HfTi2Fe2OsAl6 (space group Cm) by HSE06 hybrid DFT → calculated bandgap energy 0.8 eV
ordered In$_{0.75}$Ga$_{0.25}$Sb$_{0.25}$As$_{0.75}$ (space group Amm2), +3.6% biaxial strain in the (100) plane by r2SCAN meta-GGA → energy difference ΔE with respect to the unstrained lattice 24.31 meV/atom, direction-averaged in-plane stress σ$_{ip}$ (positive for tension) 3.693 GPa
perovskite KTaO$_{3}$, -1.5% biaxial strain in the (110) plane by HSE06 hybrid DFT → calculated smallest valence-to-conduction band gap at the same k-point 4.095 eV; vs experiment: unstrained KTaO3 (Pm-3m): smallest direct gap 4.35 eV (single crystal, spectroscopic ellipsometry)
TiGaSi (space group Cmcm), +1.6% uniaxial strain along [010] by CHGNet 0.3.0 (machine-learned potential) (remark: without LO-TO splitting) → top zone-centre optical mode 365 1/cm
RuAl (space group P4/mmm) by DFT (PBEsol) → intrinsic resistivity at 300 K 7 μΩ-cm; vs experiment: RuAl (Pm-3m): resistivity 14.3 μΩ cm (polycrystal, 300 K, van der Pauw)
K6O2Te (space group P-31m) by DFT-LDA (remark: doubtful) → hole effective mass m$_{h}$* harmonically averaged over directions 8.843 m_e
LiCaCoH$_{6}$ (space group F-43m) by GW (G₀W₀@HSE06) → calculated smallest valence-to-conduction band gap at the same k-point 4.509 eV
Sc$_{4}$RuCo (space group I422) by optB88-vdW → average volume per atom 19 Å^3/atom
ordered MgS$_{0.5}$Se$_{0.5}$ (space group R-3m), at 2.5 GPa by WC → average volume per atom 18 Å^3/atom
Zn6S5Te (space group P3m1) by PET-OMat-S (machine-learned potential) → average volume per atom 22 Å^3/atom
OsNi$_{5}$ (space group Cmmm) by DFT (PBEsol) → elastic Debye temperature θ$_{D}$ 467.7 K
Cs$_{3}$Au$_{2}$Br (space group Immm) by HSE06 hybrid DFT → average volume per atom 51 Å^3/atom